Calculated properties

Be3HgS3Se (P3m1); B3LYP; calculated smallest direct gap: 2.374 eV
SrAu2AgZn2 (P-3m1); MACE-MPA-0 (machine-learned potential) (remark: without LO-TO splitting); highest zone-center phonon frequency: 148 cm⁻¹
ordered Ga0.6Al0.4As0.2Sb0.8 (Imm2), under uniaxial strain of -0.75% in the [010] direction; PET-OMat-S (machine-learned potential); volume: 28.6 Å³ per atom
BaMgPF (P4/nmm); DFT-PBEsol; elastic constant C33: 69.07 GPa; elastic constant C44: 30.91 GPa; Poisson's ratio (Hill average): 0.250; longitudinal speed of sound in a polycrystal: 4.782 km/s; transverse speed of sound in a polycrystal: 2.760 km/s; elastic Debye temperature: 328.1 K
Ti2SiO6 (C2); DFT-PBEsol; volume: 17.6 Å³ per atom
MgTlInSnS4 (I222); rev-vdW-DF2; hole mass (harmonic mean over directions): 0.494 m_e
rutile VO2 (P4_2/mnm), pressure: 4.5 GPa; DFT-PBEsol; lowest optical phonon at the zone centre (negative if imaginary): -229.6 cm⁻¹
Zr2SiN (R-3m); PET-OMAD-S (machine-learned potential); volume: 15.1 Å³ per atom
Mg2CdZn3O6 (P3m1), under biaxial strain of +1.6% in the (10-10) plane; DFT-PBEsol (remark: without LO-TO splitting); highest zone-center phonon frequency: 596 cm⁻¹
ZrCuAl2 (Cmcm); PET-OMat-S (machine-learned potential); bulk modulus: 115 GPa
AgIn2PSe2 (I-4m2); DFT (LDA); volume: 26.2 Å³ per atom
K2YBiS4 (P2/m), under uniaxial strain of +0.75% in the [100] direction; GW (G₀W₀@r2SCAN); calculated smallest direct gap: 3.402 eV
LiMg2Ir3Ni3Ga3 (Imm2); BEEF-vdW; density of states within about 0.4 eV of the Fermi level: 0.362 states/eV per atom; energy of mixing from MgIrNiGa and LiIrNiGa in the F-43m structure: -2.839 meV/atom
V2Ni5Pd (I4/mmm); DFT (LDA) (remark: doubtful: it includes the strain energy of another functional's geometry); energy of mixing from VPd3 and VNi3 in the Pm-3m structure: 39.26 meV/atom
ordered In0.5Ga1.5Te5 (Cm); HSE06+D3(BJ) (remark: doubtful: it includes the strain energy of another functional's geometry); energy of mixing from In2Te5 and Ga2Te5 in the Cc structure: 7.462 meV/atom
α-Sn, ε = +1.6% along [001], all other strain components zero; DFT-r2SCAN; density of states within about 0.2 eV of the Fermi level: 0.036 states/eV per atom; energy relative to the unstrained cell: 1.844 meV/atom; uniaxial stress, positive in tension: 1.035 GPa
Sc2InS (R3m); DFT (LDA); formation energy: -1.31 eV per atom
Pd2P (Fm-3m); SG4; volume: 15.0 Å³ per atom
InAl2PAs2 (Imm2), at 1 GPa; GLLB-SC; calculated band gap: 2.61 eV
ordered In0.5Al0.5P0.25Sb0.75 (R3m), under biaxial strain of -3% in the (0001) plane; LAK; density of states within about 0.2 eV of the Fermi level: 0.026 states/eV per atom
hexagonal FeGe (P6/mmm), -3.6% uniaxial strain along [1-100], other dimensions held; DFT-PBEsol; lowest optical phonon at the zone centre (negative if imaginary): 132.2 cm⁻¹
CaSn2 (P-3m1), under uniaxial strain of +3% in the [11-20] direction; DFT-PBEsol (remark: without LO-TO splitting); highest zone-center phonon frequency: 161 cm⁻¹
CsLiCdSe2 (I-4m2); RS-DDH; calculated smallest direct gap: 2.920 eV
Al2Pt (I4/mcm); r2SCAN+rVV10; formation energy: -0.69 eV per atom [expt.: Al2Pt (Fm-3m): formation enthalpy -252 kJ/mol (quoted from the de Boer and Pretorius compilations)]
NbTiSi (I4/mmm); optB88-vdW; density of states within about 0.2 eV of the Fermi level: 0.671 states/eV per atom
ordered W0.5Mo0.5O3 (R3m), under uniaxial strain of +1% in the [0001] direction; DFT-HSE06; mean transverse strain: -0.283 %
KLu2FeSe6 (R-3); DFT-r2SCAN (remark: without LO-TO splitting); highest zone-center phonon frequency: 197 cm⁻¹
LiZnPO4 (I-4); DFT-PBEsol; lowest optical phonon at the zone centre (negative if imaginary): 166.2 cm⁻¹; mean electronic relative permittivity: 2.749; long-wavelength refractive index (mean over directions): 1.658; birefringence (extraordinary less ordinary index): 0.021
Pb2ZnSnTe4 (R-3m); DFT-PBEsol; formation energy: -0.27 eV per atom
W5Nb3 (Pm); DFT-HSE06; density of states within about 0.2 eV of the Fermi level: 0.699 states/eV per atom
BaCuZnAl (R3m); DFT-PBEsol; density of states within about 0.2 eV of the Fermi level: 0.583 states/eV per atom; mean Fermi velocity: 4.619 10⁵ m/s; shear modulus (Hill average): 23.29 GPa; Young's modulus (Hill average): 60.41 GPa; elastic constant C11: 119.3 GPa; elastic constant C12: 36.75 GPa
Mn3Mg2STe4 (R3m); DFT-HSE06 (remark: not the ground state); density: 4.054 g/cm³; mean distance to the nearest neighbour: 2.678 Å; lattice constant a: 4.439 Å; lattice constant c: 54.42 Å; mean distance from the Mn site to its 4 nearest neighbours: 2.722 Å